## MnVReO₇ (R3)
r²SCAN results
volume: 18 A^3/atom

## CeNiBC (P4/nmm)
r²SCAN results
E_form: -0.5 eV per atom

## Sc₃NiAl₅ (Imma)
r²SCAN results
shear modulus μ: 75 GPa
Young's modulus (Y): 181 GPa

## Y2SnSe5 (Pbam)
r2SCAN+rVV10 results
E_form: -1.5 eV per atom

## Fe₂ScVO₆ (R3)
r2SCAN+U results
volume: 11 A^3/atom

## LiSrP (P63/mmc)
HSEsol results
calculated smallest direct gap: 2.10 eV
density ρ: 3.23 g/cm3
signed distance to the hull of all other phases (positive above): -77 meV atom⁻¹

## Ti₂N₂S (P3̄m1)
HSE06 results
calculated smallest direct gap: 1.38 eV

## thallium(I) tungstate (I4/mmm)
HSE06 results
net magnetization: 0.0 μB per atom

## table salt
r²SCAN results
density ρ: 2.20 g/cm3
E_coh per atom: 3.28 eV per atom
lab value: density 2.17 g/cm³ (halite, from specific gravity), cohesive energy 3.23 eV per atom (from measured lattice energy, ionisation energy and electron affinity)

## spinel CuIr₂S₄
r²SCAN results
E_form: -0.5 eV per atom

## Pb₂LuSbO₆ (C2)
r2SCAN+rVV10 results
density ρ: 9.60 g/cm3
E_coh per atom: 5.19 eV per atom

## Tl2BaPbSe4 (I222)
HSE06 results
calculated energy band gap: 1.0 eV

## mixed-valence perovskite CsAuCl₃
r²SCAN results
volume: 31 A^3/atom
lab value: volume 30.49 Å³/atom (diffraction)

## AgHgI₃ (Cc)
HSE06 results
calculated smallest direct gap: 2.17 eV

## CsGaS₂-mC16 (C2/c)
r2SCAN+rVV10 results
volume: 30 A^3/atom
lab value: volume 30.83 Å³/atom (diffraction)

## KAlGeO4 (P63)
r²SCAN results
calculated energy band gap: 4.5 eV

## GdReO4Br2 (I-4m2)
r2SCAN+rVV10 results
E_form: -2.1 eV per atom

## Ca2TiSnO6 (P21/c)
r2SCANh results
calculated energy band gap: 4.7 eV

## KHBOF₃ (P2₁)
HSE06 results
calculated energy band gap: 8.6 eV

## selenium(IV) oxide (P1̄)
r2SCAN+D4 results
density ρ: 4.06 g/cm3
signed distance to the hull of all other phases (positive above): 88 meV atom⁻¹
lab value: Se2O4 (selenolite, tetragonal, P42/mbc): density 4.161 g/cm³ (299 K, X-ray diffraction)

## LaIrF₆ (R3̄m)
r²SCAN results
net magnetization: 0.0 μB per atom

## Rb₂SeCl₆ (Fm3̄m)
HSE06 results
calculated energy band gap: 3.1 eV

## Mn₂Ir₄ZnGa (P4/mmm)
r²SCAN results
volume: 14 A^3/atom

## Lu2In (Pnma)
r²SCAN results
volume: 26 A^3/atom